First-principles data

TASK gives rhombohedral Cd<sub>2</sub>Pb<sub>2</sub>SeTe<sub>3</sub> (R3m) (on the lattice of Cd2Hg2SeTe3) a calculated bandgap of 1.68 eV.
GGA-PBEsol gives Al3GaSb2Bi2 (Fmm2) (-3% uniaxial strain along [010]) a calculated bandgap of 0.00 eV.
HSE06 hybrid DFT gives rhombohedral ZnAl<sub>4</sub>As<sub>4</sub>S (R3m) (+2.4% biaxial strain in the (0001) plane, other dimensions held) a calculated bandgap of 2.18 eV.
DSH gives orthorhombic BaSr<sub>3</sub>SbBr<sub>5</sub> (Imm2) (-1.6% biaxial strain in the (010) plane) a calculated bandgap of 2.83 eV.
WC gives tetragonal GeSi<sub>7</sub> (P-4m2) a calculated bandgap of 0.43 eV.
r2SCAN meta-GGA gives tetragonal Ga<sub>5</sub>N<sub>4</sub>As (I-4m2) a calculated bandgap of 0.00 eV.
DFT-LDA predicts that monoclinic Ge<sub>3</sub>SiO<sub>8</sub> (C2/m) has a calculated bandgap of 2.36 eV.
GW (G0W0 from r²SCAN) gives tetragonal Zn<sub>8</sub>SeTe<sub>7</sub> (P-42m) a calculated bandgap of 2.40 eV.
r²SCAN+rVV10 predicts that tetragonal intermetallic RePt<sub>8</sub> (I4/mmm) has a calculated bandgap of 0.00 eV.
r2SCAN meta-GGA gives rhombohedral potassium barium tin iodide K<sub>2</sub>BaSnI<sub>6</sub> (R3) (+0.8% uniaxial strain along [11-20]) a calculated bandgap of 3.21 eV.
HSE06 hybrid DFT predicts that tetragonal Na<sub>2</sub>HgSiSe<sub>4</sub> (I-42m) has a calculated bandgap of 1.58 eV.
GGA-PBEsol gives cubic scandium indium nitride Sc<sub>3</sub>InN<sub>4</sub> (Pm-3m) (at 5 GPa) a calculated bandgap of 0.27 eV.
HSE06 hybrid DFT gives Rh2IrRuCa4N4 (Fmmm) a calculated bandgap of 0.00 eV.
HSE06 hybrid DFT gives TaAgPtNi (I-4m2) a calculated bandgap of 0.00 eV.
HISS+SOC predicts that tetragonal indium aluminum phosphide InAlP<sub>2</sub> (I-42d) (+3% biaxial strain in the (001) plane, other dimensions held) has a calculated bandgap of 2.49 eV. Experiment gives Al0.5In0.5P (alloy, F-43m) a smallest direct gap of 2.61 eV (film, 6e+17 carriers per cm³, p-type cladding layer in laser structure, photoreflectance).
HSE06 hybrid DFT gives 3R β-CuCNS a calculated bandgap of 3.42 eV. Experimentally, CuCNS (R3m) has a band gap of 3.6 eV (beta, hexagonal (rhombohedral), powder, UV-visible absorption).